Computed values

Compound	Space group	System	Method	Remark	Result	observed
CdZn2Te3	#9	-	r2SCAN meta-GGA	-	mean electronic relative permittivity 7.786; long-wavelength refractive index (mean over directions) 2.790	-
In4GaP2Sb3	R3m	+1% biaxial strain in the (0001) plane	DFT (PBEsol)	without LO-TO splitting	highest zone-center phonon frequency 328 cm⁻¹	-
L12 NbZn3	#221	-	PET-OMAD-S (machine-learned potential)	-	bulk modulus 134 GPa	-
Ti2V2CN	Imm2	-	MACE-MPA-0 (machine-learned potential)	-	lowest optical phonon at the zone centre (negative if imaginary) 131.3 cm⁻¹	-
hexagonal InGaO3	-	uniaxial [11-20] strain of -1.5%	DFT (PBEsol)	-	volume 11.5 Å³ per atom	unstrained InGaO3 (P63/mmc): volume = 11.42 Å³/atom (diffraction)
AgF2	#14	+0.5% biaxial strain parallel to (001)	r2SCAN meta-GGA	-	lowest optical phonon at the zone centre (negative if imaginary) 46.95 cm⁻¹	-
MgCu2Ga	#123	-	r2SCAN meta-GGA	without LO-TO splitting	highest zone-center phonon frequency 303 cm⁻¹	-
NbCdI4	#12	-	DFT-LDA	-	formation energy -0.82 eV per atom	-
TiS	P63/mmc	-	HSEsol	-	lowest optical phonon at the zone centre (negative if imaginary) 269.8 cm⁻¹	-
Ba4N2HBr	#166	-	MACE-MPA-0 (machine-learned potential)	-	formation energy -0.90 eV per atom	-
PoAlGaS4	#82	-	DFT (PBEsol)	without LO-TO splitting	highest zone-center phonon frequency 462 cm⁻¹	-
InGa2BAs4	Pmm2	-	MACE-MPA-0 (machine-learned potential)	without LO-TO splitting	highest zone-center phonon frequency 393 cm⁻¹	-
TaNbNi	#46	-	HSE06 hybrid DFT	doubtful: it includes the strain energy of another functional's geometry	formation energy -0.17 eV per atom	-
Zn2Hg2Se2STe	Pm	-	PBE0	-	theoretical band gap 1.32 eV	-
K2CaMgAs2	#115	-	HSE06 hybrid DFT	-	theoretical band gap 1.88 eV	-
Hf3SnO8	#3	-	DFT (PBEsol)	-	formation energy -3.17 eV per atom	-